Computed values

Task: estimate the r2SCAN meta-GGA result for Sn2GeSi [P21/m].
Answer: volume per atom 27.9 Å3/atom

Q: What does DFT (PBEsol) give for NiCu8Sb3 [I-4m2] (+0.5% uniaxial strain along [001])?
A: The volume per atom is 14.0 Å3/atom.

Q: What does PET-OMat-S (machine-learned potential) give for CuMnV₂Se₇ [C2]?
A: The volume per atom is 23.9 Å3/atom.

Task: estimate the PET-OMat-S (machine-learned potential) result for Sn3GeTe3Se [R3m] (-2% biaxial strain in the (0001) plane).
Answer: volume per atom 31.2 Å3/atom

Measurements on AlN (P63mc) find a volume of 10.43 Å³/atom (diffraction).
Q: What does TPSS give for B1 aluminium nitride?
A: The volume per atom is 8.4 Å3/atom.

Q: What does DFT-LDA give for Cd₂Mg₂S₃Te [P3m1]?
A: The volume per atom is 24.8 Å3/atom.

Q: What does AM05 give for zinc-blende aluminum monophosphide [F4̄3m]?
A: The volume per atom is 20.6 Å3/atom.

Task: estimate the rSCAN result for IrPdGe₂ [Pmc2₁].
Answer: volume per atom 15.9 Å3/atom

Task: estimate the DFT (PBEsol) result for Ta₄Nb₄SiCN₄ [C222] ((001) biaxial strain, ε = -3%).
Answer: volume per atom 12.3 Å3/atom

Task: estimate the EAM (force field) result for Co₂PdNi [R3̄m] ((0001) biaxial strain, ε = -3%).
Answer: volume per atom 11.8 Å3/atom

Task: estimate the PBE+U result for Rb₂Cr₂Ni₂O₇ [P3̄1m].
Answer: volume per atom 13.1 Å3/atom

Q: What does DFT (PBEsol) give for CdZn₂S₃ [P3m1] ((0001) biaxial strain, ε = -0.8%)?
A: The volume per atom is 20.8 Å3/atom.